monoclinic Mg<sub>2</sub>Cd<sub>2</sub>Se<sub>3</sub>Te [C2] by r²SCAN -> hole effective mass m<sub>h</sub>* harmonically averaged over directions 0.428 m_e, G<sub>VRH</sub> 15.77 GPa, E<sub>VRH</sub> 42.60 GPa, VRH Poisson's ratio 0.351, longitudinal sound velocity v<sub>l</sub> (polycrystalline) 3.883 km/s
trigonal Ca<sub>2</sub>BiI [P3m1] by DFT-LDA -> m<sub>e</sub>* 0.60 m_e
hexagonal YIn<sub>3</sub>C<sub>3</sub> [P6<sub>3</sub>/mmc] by PET-OMat-S (machine-learned potential) -> enthalpy of formation 0.48 eV/atom
rhombohedral Mg<sub>2</sub>SnHg<sub>2</sub>S<sub>5</sub> [R3m] by HSE -> computed VBM–CBM gap 0.00 eV
tetragonal RhNi<sub>3</sub>Al<sub>4</sub> [P4/mmm] by r²SCAN -> D(E) averaged from about 0.2 eV below to about 0.2 eV above E<sub>F</sub> 0.495 states/eV per atom
MnZn [P4/mmm] by TPSS -> enthalpy of formation 0.03 eV/atom
trigonal Ni<sub>7</sub>Cu<sub>2</sub> [P-31m] by GGA-PBEsol -> polycrystalline transverse sound velocity 3.155 km/s, elastic-constant Debye temperature T<sub>D</sub> 478.9 K
tetragonal FeRhCu [P4/nmm] by DFT-LDA -> magnetic moment per atom 0.73 μ_B/atom
orthorhombic CaLaAlSn [Amm2] by HSE -> K<sub>0</sub> 49 GPa
triclinic C<sub>14</sub>H<sub>14</sub>N<sub>4</sub>O<sub>6</sub> [P-1], at 3 GPa by r2SCAN+D3(BJ) (remark: without LO-TO splitting) -> maximum zone-center phonon frequency (no LO-TO splitting) 3448 cm^-1
NiCo [Pm-3m] by GGA-PBEsol -> magnetic moment per atom 1.17 μ_B/atom; vs experiment: NiCo (alloy, Fm-3m): saturation moment per atom 1.235 μB (magnetic induction)
orthorhombic ScSF [Pmmn] by HSE06+D3 -> m<sub>e</sub>* 1.77 m_e
monoclinic RbCaVI<sub>2</sub>Cl<sub>4</sub> [C2], ferromagnetically ordered by WC -> largest on-site spin moment 2.000 μ_B
C54 TiGe<sub>2</sub> by r2SCAN+SOC -> atomic volume 15.8 Å³ per atom; vs experiment: volume 15.97 Å³/atom (diffraction)
tetragonal MgPt<sub>5</sub>Sn [P4/mmm] by HISS -> D(E) averaged from about 0.2 eV below to about 0.2 eV above E<sub>F</sub> 0.449 states/eV per atom
triclinic InSe<sub>2</sub> [P1] by HSE -> elastic-constant Debye temperature T<sub>D</sub> 130.9 K